phenanthrene (C14H10)
functional: SOGGA
calculated energy band gap: 2.9 eV

C10H6F6N2O2 in #2, at a pressure of 2 GPa
functional: r²SCAN+D3(BJ)
calculated energy band gap: 3.1 eV

In4NP2Sb in #156, P3m1 ordering, 30% unlike pairs
functional: DFT-LDA
remark: doubtful: it includes the strain energy of another functional's geometry
formation energy: 0.0 eV/atom

Hf2CrMoN2 in #38
functional: r²SCAN
remark: doubtful: the run may have ended in a false, metastable or unconverged electronic or spin state
spin polarisation of the electronic states near the Fermi level: 21.53 %

Co2Cu5Ni5 in #12, in the Co2Pt5Ni5 lattice
functional: optPBE-vdW
magnetic moment per atom: 0.5 Bohr magnetons per atom

K2Li2HfS4 in #12
functional: GGA-PBEsol
remark: without LO-TO splitting
highest Γ-point phonon frequency: 476 cm⁻¹

In2CuSn in Fm-3m, at 4 GPa
functional: OFR2
volume: 21 Å^3/atom

Ga2STe2 in #44
functional: GGA-PBEsol
hole effective mass (harmonic mean over directions): 0.303 m_e
Voigt–Reuss–Hill shear modulus: 18.21 GPa
E_VRH: 44.54 GPa
ν_VRH: 0.223
longitudinal wave speed cL in a polycrystal: 3.171 km s⁻¹

BaSr3Au4Si4 in #12
functional: WC
remark: doubtful: it includes the strain energy of another functional's geometry
formation energy: -0.7 eV/atom

CdPb3Se2Te2 in #160, in the MgPb3Se2Te2 lattice
functional: HSE
mean nearest-neighbour distance: 3.042 Å
Cd-site bond length averaged over the 6 nearest neighbours: 2.973 Å

Ag2CdSiS2Se2 in #5, -0.8% biaxial strain parallel to (001)
functional: mBJ
calculated energy band gap: 1.8 eV

FeCo2Pt4Ni in #10, (100) plane strained biaxially by +1%, remaining dimensions unchanged
functional: N12
calculated energy band gap: 0.0 eV

BaMg5Hg2 in Immm
functional: vdW-DF-C09
mean density of states in a window of roughly ±0.2 eV centred on EF: 0.513 states/eV per atom

Y4Hf3Ti3O18 in Cm
functional: MACE-MPA-0 (machine-learned potential)
remark: without LO-TO splitting
highest Γ-point phonon frequency: 866 cm⁻¹

antiperovskite Ca3SnO
functional: HSE
formation energy: -1.7 eV/atom

Co3Pt4Cu5 in #156, ε = +1.5% along [11-20], all other strain components zero
functional: GGA-PBEsol
magnetic moment per atom: 0.5 Bohr magnetons per atom

InGa5Al2As8 in #5, at a pressure of 3 GPa
functional: SevenNet-0 (machine-learned potential)
volume: 23 Å^3/atom

HgCdSTe in R3m, +2% biaxial strain in the (0001) plane
functional: SG4
calculated energy band gap: 0.0 eV

NaYO2 in #194, at a pressure of 10 GPa
functional: GGA-PBEsol
single-crystal elastic constant C33: 198.0 GPa
single-crystal elastic constant C44: 31.87 GPa
ν_VRH: 0.300
longitudinal wave speed cL in a polycrystal: 6.691 km s⁻¹
S-wave velocity of the polycrystalline material: 3.575 km s⁻¹
elastic-constant Debye temperature TD: 510.9 K

Ba2InP2 in #36
functional: r²SCAN+rVV10
remark: doubtful
mean density of states in a window of roughly ±0.2 eV centred on EF: 0.280 states/eV per atom

TaSn2 in #180
functional: GGA-PBEsol
volume: 20 Å^3/atom
experiment: TaSn2 (Fddd): volume 22.04 Å³/atom (diffraction)

MnFe2Ni8 in #12
functional: r²SCAN
calculated energy band gap: 0.0 eV

MgZrPd2 in #194
functional: HSE03
volume: 18 Å^3/atom

LaNiO3 in R-3c, -1.5% biaxial strain in the (0001) plane
functional: r²SCAN+SOC
calculated energy band gap: 0.0 eV
experiment: unstrained LaNiO3 (R-3c): band gap 0 eV (a metal, no gap)